Compound	Space group	System	Method	Remark	Result	measured
MgHg4Se4Te	No. 119	+2.4% biaxial strain in the (001) plane	r²SCAN	-	lowest zone-centre optic mode frequency (negative when imaginary) 13.67 cm⁻¹	-
Ga3AlP2As2	No. 160	+1% biaxial strain in the (11-20) plane	GGA-PBEsol	-	volume 21.7 A^3/atom	-
ZnAl2O4	No. 63	-	r²SCAN+D3(BJ)-ATM	-	mh* (harmonic average over directions) 1.444 m0	-
Ge2BiAsTe5	No. 8	-	optB88-vdW	doubtful: it includes the strain energy of another functional's geometry	E_f -0.05 eV per atom	-
ZrRu2Si2	I4/mmm	on the lattice of ZrNi2Si2	GGA-PBEsol	-	theoretical bandgap 0.00 eV	-
Sc2InN3	No. 164	at 8 GPa	GW (G0W0@PBE)	-	theoretical bandgap 2.04 eV	-
NaInSeTe	No. 24	-	GGA-PBEsol	-	unit-cell edge length a 6.850 Å; b-axis lattice constant 7.116 Å; cell length c 10.90 Å; density 4.306 g/cm3; mean nearest-neighbour distance 2.716 Å	-
MgPtPdGa	Pmmm	-	HSE12s+SOC	-	DOS near EF (about ±0.2 eV) 0.339 states/eV per atom; Fermi-surface average of vF 7.617 10⁵ m/s	-
Li2PdCu9	No. 164	-	r²SCAN	-	bulk modulus 127 GPa	-
Mg3Zr2	R-3m	-	TM	-	E_f 0.03 eV per atom	-
Ca6TiS8	No. 225	-	HSE06	without LO-TO splitting	top zone-centre optical mode 296 cm⁻¹	-
ZnGeN2	No. 122	-0.5% biaxial strain in the (001) plane	PET-OMat-S+D3(BJ) (machine-learned potential)	-	volume 11.4 A^3/atom	unstrained ZnGeN2 (Pna21): volume 11.40 Å³/atom (diffraction)
CsKGaCl5	No. 44	-	r²SCAN	-	E_f -1.83 eV per atom	-
ordered Mg3Al0.5Ga0.5	No. 123	-	GGA-PBEsol	-	volume 20.4 A^3/atom	-
SbF3	No. 40	-	MS1	-	theoretical bandgap 4.65 eV	optical gap 4.3 eV (UV-vis-NIR absorption edge)
K2PBr5	No. 107	-	GGA-PBEsol	-	mh* (harmonic average over directions) 2.185 m0; arithmetic mean of the Voigt and Reuss shear moduli 7.08 GPa; Hill Young's modulus EH 17.93 GPa; elastic stiffness coefficient c11 21.99 GPa; elastic stiffness coefficient c12 7.15 GPa	-
Cd2GeSiAs4	No. 121	-	HSE06	-	DOS near EF (about ±0.2 eV) 0.034 states/eV per atom	-
RbCl2F	No. 123	-	AFQMC	-	cohesive energy per atom 2.594 eV per atom	-
Bi3S3O2	No. 139	-	rVV10	without LO-TO splitting	top zone-centre optical mode 489 cm⁻¹	-
NbPtAl	No. 216	-	GGA-PBEsol	-	volume 18.1 A^3/atom	-
PdNiSn4	No. 123	-	mBEEF	-	DOS near EF (about ±0.2 eV) 0.383 states/eV per atom	-
Sr2Ir2InSi	No. 99	-	GGA-PBEsol	-	DOS near EF (about ±0.4 eV) 0.465 states/eV per atom	-
In3AlPAs3	No. 25	-	HSE06	-	volume 26.2 A^3/atom	-
antiperovskite La3CSn	-	-	PET-MAD-S 1.6 (machine-learned potential)	-	volume 27.7 A^3/atom	-